Computed values

Task: estimate the HSE result for the (010) surface of ZrCoGa$_2$ (#63) (9.4 Å film).
Answer: computed band gap 0.0 eV

Q: What does PBEsol+DMFT give for the (001) surface of Fe$_3$Co$_4$ (#139) (9.8 Å film)?
A: The computed band gap is 0.0 eV.

Q: What does HSE give for the (110) surface of Bi$_2$Pd (#225) (9.5 Å film)?
A: The computed band gap is 0.0 eV.
In the lab, bulk Bi2Pd (α, C2/m) shows a band gap of 0 eV (a metal, no gap).

Task: estimate the r²SCAN result for the (100) surface of CuSbSe (#31) (7.7 Å film).
Answer: computed band gap 0.0 eV

Q: What does r²SCAN give for the (100) surface of CaZn$_2$AlSi (#119) (6.0 Å film)?
A: The computed band gap is 0.0 eV.

Task: estimate the MGGAC result for Mg$_3$ZnN (#221).
Answer: computed band gap 0.0 eV

Task: estimate the r²SCAN result for ordered Cs$_2$Sr$_{0.5}$Ca$_{0.5}$MgBi$_2$ (#121).
Answer: computed band gap 1.0 eV

Q: What does HSE give for Hf$_2$O (#58)?
A: The computed band gap is 0.0 eV.

Task: estimate the HSE06+D3 result for a free-standing 2D crystal of Bi$_2$Te$_3$ (#62) (1 layer).
Answer: computed band gap 1.5 eV
When Bi2Te3 (rhombohedral tetradymite, R-3m) is measured, the band gap is 0.14 eV (film, 10 layers, 300 K, ARPES).

Q: What does r2SCAN+SOC give for the (100) surface of Ti$_5$WZn$_2$ (#139) (11.3 Å film)?
A: The computed band gap is 0.0 eV.

Task: estimate the HSE result for the (10-10) surface of MnNi$_3$Zn$_2$ (#164) (7.0 Å film).
Answer: computed band gap 0.0 eV

Task: estimate the r2SCAN+SOC result for PtTe$_5$ (#10).
Answer: computed band gap 0.0 eV

Task: estimate the r²SCAN result for the (11-20) surface of ordered Ga$_{0.4}$Al$_{0.6}$P (#160) (5.8 Å film).
Answer: computed band gap 0.7 eV

Q: What does AM05 give for Ba$_4$Cu$_3$Zn (#25)?
A: The computed band gap is 0.0 eV.

Q: What does HSE give for the (100) surface of CrPd$_2$Au$_6$ (#12) (11.5 Å film) (remark: not the ground state)?
A: The computed band gap is 0.0 eV.

Task: estimate the HSE result for LaCoAl (#57).
Answer: computed band gap 0.0 eV

Task: estimate the HSE result for the (010) surface of TiIrGe (#62) (7.9 Å film).
Answer: computed band gap 0.3 eV
As measured, bulk TiIrGe (Pnma) has a band gap of 0 eV (a metal, no gap).

Task: estimate the HSE result for the (11-20) surface of KRuTeO$_6$ (#149) (5.2 Å film) (remark: not the ground state).
Answer: computed band gap 2.9 eV

Task: estimate the GGA-PBEsol result for the (010) surface of Zr2TiIr2In3 (Amm2) (19.3 Å film).
Answer: computed band gap 0.0 eV

Task: estimate the r2SCAN+SOC result for the (0001) surface of Ti$_2$TaMo$_2$ (#166) (13.9 Å film).
Answer: computed band gap 0.0 eV

Q: What does LDA give for a sheet of TaSn3S4Se4 (Pm) (3 layers)?
A: The computed band gap is 0.0 eV.

Q: What does HSE give for the (001) surface of PbAl$_2$TiO$_6$ (#15) (5.5 Å film)?
A: The computed band gap is 4.5 eV.

Task: estimate the HSE result for CdHgS2 (Fdd2).
Answer: computed band gap 1.2 eV

Task: estimate the HSE result for the (10-10) surface of Sc$_4$Au$_3$Sn (#166) (6.9 Å film).
Answer: computed band gap 0.0 eV